Simulation summary

According to HSE06@PBE, a 2D sheet of GaSe (in-plane strain: +1%, biaxial) has a calculated smallest direct gap of 2.858 eV. At the DFT-PBEsol level, CdInAlO4 in R3m (-1% uniaxial strain along [11-20]) shows a calculated smallest direct gap of 1.064 eV. At the HSE06@PBE level, Zr₂BiNaO₆ in R3, no. 146 (ε_biax = +1% in the (101̄0) plane) shows a calculated smallest direct gap of 4.636 eV. At the HSE06@PBE level, Sn₃Ge₂SiN₈ in Pm, no. 6 (+1.5% strain along the [100] axis, no transverse cell relaxation) shows a calculated smallest direct gap of 1.933 eV. At the hybrid DFT (HSE06) level, Hf₃Si₃N₈ in R3, no. 146 shows a calculated smallest direct gap of 3.991 eV. According to B3PW91, rocksalt CaSe in Fm3̄m, no. 225 (+1.12% shear deformation between [001] and [110]) has a calculated smallest direct gap of 4.445 eV. Experiment gives unstrained CaSe (NaCl type, Fm-3m) a smallest direct gap of 4.9 eV (single crystal, 2 K, direct gap at X point). At the HSE06@PBE level, ZnMgSe₂ in Cm, no. 8 shows a calculated smallest direct gap of 2.833 eV. At the r2SCAN0 level, PbTiSr₂O₆ in Fm3̄m, no. 225 shows a calculated smallest direct gap of 4.220 eV. According to HSE06@PBE, α-quartz BeF₂ in P3₁21, no. 152 (ε_biax = +1.5% in the (0001) plane) has a calculated smallest direct gap of 10.77 eV. According to mBJ, Bi₂LiKO₆ in R32, no. 155 has a calculated smallest direct gap of 0.710 eV. According to HSE06@PBE, Li2H2SeO5 in P21 (-2.4% uniaxial strain along [001]) has a calculated smallest direct gap of 6.259 eV. At the GW (G₀W₀@PBE) level, Rb₂SbNbO₆ in Fm3̄m, no. 225 shows a calculated smallest direct gap of 3.531 eV. According to DFT (LDA), Zn₂CdMg₂Te₅ in Imm2, no. 44 has a calculated smallest direct gap of 1.193 eV. According to r2SCAN+D3(BJ), SrCa2F6 in I4/mmm (+2% biaxial strain in the (001) plane) has a calculated smallest direct gap of 7.718 eV. At the PBE0@PBE level, ZrHfO4 in P21/c (-2.25% uniaxial strain along [001]) shows a calculated smallest direct gap of 6.475 eV. According to hybrid DFT (HSE06), InS in C2/m (+3% biaxial strain in the (010) plane, other dimensions held) has a calculated smallest direct gap of 1.716 eV. In the lab, unstrained InS (orthorhombic, Pnnm) shows a smallest direct gap of 2.58 eV (single crystal, 10 K, optical absorption). At the HSE06@PBE level, InGaO₃ in R32, no. 155 (uniaxial strain ε = -0.75% along [0001]) shows a calculated smallest direct gap of 3.413 eV. Experimentally, unstrained InGaO3 (β-Ga2O3 type, C2/m) has a band gap of 3.3 eV (approximate). According to GW (G₀W₀@PBEsol), SnOS in P4̄m2, no. 115 has a calculated smallest direct gap of 1.393 eV. According to PBE0, SnTiBa₂O₆ in Fm3̄m, no. 225 (ε_biax = -0.8% in the (001) plane) has a calculated smallest direct gap of 5.490 eV. At the PBE0 level, tausonite (TiSrO₃) shows a calculated smallest direct gap of 4.410 eV. As measured, it has a smallest direct gap of 3.75 eV (cubic perovskite, Γ-Γ). At the PBE0@PBE level, Ga2AsBr in R3m (on the lattice of Ga2PBr) shows a calculated smallest direct gap of 2.186 eV. According to DFT-PBEsol, a 2D sheet of KBr has a calculated smallest direct gap of 4.531 eV. At the mBJ level, TiZrPb₂O₆ in P4mm, no. 99 (ε_biax = +0.8% in the (001) plane) shows a calculated smallest direct gap of 2.714 eV. According to PBE+rVV10L, hexagonal BN (uniaxial strain ε = -0.8% along [11̄00]) (remark: doubtful: the cell may not be fully relaxed) has a calculated smallest direct gap of 3.583 eV. When BN (hexagonal layered, P63/mmc) is measured, the smallest direct gap is 6.36 eV (film, 300 K, photocurrent excitation spectroscopy).